| crystal | space group | system | functional | remark | volume [Å³ per atom] | observed |
|---|---|---|---|---|---|---|
| PtMnSb | No. 119 | - | SevenNet-l3i5 (machine-learned potential) | not the ground state; doubtful | 20 | PtMnSb (F-43m): volume 19.86 Å³/atom (diffraction) |
| CaSnHf2O6 | No. 123 | under an applied pressure of 2 GPa | DFT-PBEsol | - | 14 | - |
| La4310 | No. 139 | - | SevenNet-l3i5 (machine-learned potential) | - | 12 | La4Ni3O10 (Cmce): volume 12.16 Å³/atom (diffraction) |
| SiSn | Cm | - | GFN1-xTB (tight binding) | - | 27 | - |